crystal & space group & expt. & functional & result \\
\hline
ZnCo(SeO₃)₂ & C2, #5 & - & r²SCAN+U & volume 16.5 Å³ per atom \\
magnesium iron hydride Mg₃Fe₂H₁₄ & Pm, #6 & - & r2SCAN & volume 7.2 Å³ per atom \\
MnVOF4 & Cc & - & PBE & largest atomic moment 3.99 μB; magnetisation 0.00 T; lead of parallel spins over the best other order -8 meV per magnetic atom \\
PbSn₂IF₅ & Cm, #8 & - & PBE & net magnetic moment 0.00 μB per atom \\
AlP₃O₉ & P6̄c2, #188 & - & r2SCAN & electronic permittivity by r2SCAN 2.31 \\
Bi2F9 & R-3 & - & r²SCAN+rVV10 & computed band gap 3.64 eV \\
silver iron selenide AgFeSe₂ & R3m, #160 & - & r²SCAN+rVV10 & largest atomic moment 3.40 μB; magnetisation 0.00 T; lead of parallel spins over the best other order -213.4 meV per magnetic atom \\
barium cadmium germanide BaCd₂Ge₂ & I4/mmm, #139 & - & r2SCAN & density 6.71 g/cm³; energy above competing phases -24 meV/atom; cohesive energy 2.81 eV/atom; states at Fermi level 0.17 per eV per atom \\
TiPdAl & P-62m & - & r2SCAN & net magnetic moment 0.07 μB per atom \\
intermetallic VCo₂Zn & Fm3̄m, #225 & - & r2SCAN & shear modulus 107 GPa; Young's modulus 270 GPa \\
barium iron arsenide BaFeAs₂ & P2₁/m, #11 & - & r2SCAN & formation energy -0.76 eV per atom \\
lithium strontium antimonide LiSrSb & Pnma, #62 & - & an optimally tuned hybrid (PBE-based, with a spin-orbit correction) & computed excess of the least direct gap over the band gap, by the optimally tuned hybrid 0.00 eV \\
Na2CuPdCl6 & P21/m & - & r²SCAN+rVV10 & computed band gap 0.80 eV \\
strontium tin vanadium oxide Sr₄Sn₃VO₁₂ & P2₁/c, #14 & - & r²SCAN+U & density 6.11 g/cm³; energy above competing phases 24 meV/atom \\
thallium gallium sulfide TlGaS₂ & I4̄m2, #119 & - & HSEsol & volume 22.5 Å³ per atom \\
K₂MgSi₂O₆ & I4̄2m, #121 & - & r2SCAN & density 1.94 g/cm³; energy above competing phases 6 meV/atom; cohesive energy 5.50 eV/atom \\
L12 MgAg₃ & - & volume 17.34 Å³/atom (diffraction) & r2SCAN & volume 17.5 Å³ per atom \\
titanium oxide Ti₃O₅ & Cmc2₁, #36 & Ti3O5 (Cmcm): volume 10.77 Å³/atom (diffraction) & r²SCAN+U & volume 11.8 Å³ per atom \\
La2Al3I12Br3 & R3 & - & HSE06 & computed band gap 3.89 eV \\
intermetallic CaRhSn₂ & Cmcm, #63 & - & PBE & volume 22.8 Å³ per atom \\
Na2PtO3 & C2/m & - & r2SCAN & computed least direct gap 2.07 eV \\
yttrium tantalum niobium nitride YTaNb₃N₅ & R3̄m, #166 & - & r2SCAN & density 9.12 g/cm³; energy above competing phases 54 meV/atom; cohesive energy 6.94 eV/atom; states at Fermi level 0.08 per eV per atom \\
ordered Na₀.₅Li₀.₅Au₂ & F4̄3m, #216 & - & r2SCAN & computed band gap 0.00 eV \\
RbBr3 & I4/mcm & - & r²SCAN+rVV10 & net magnetic moment 0.00 μB per atom \\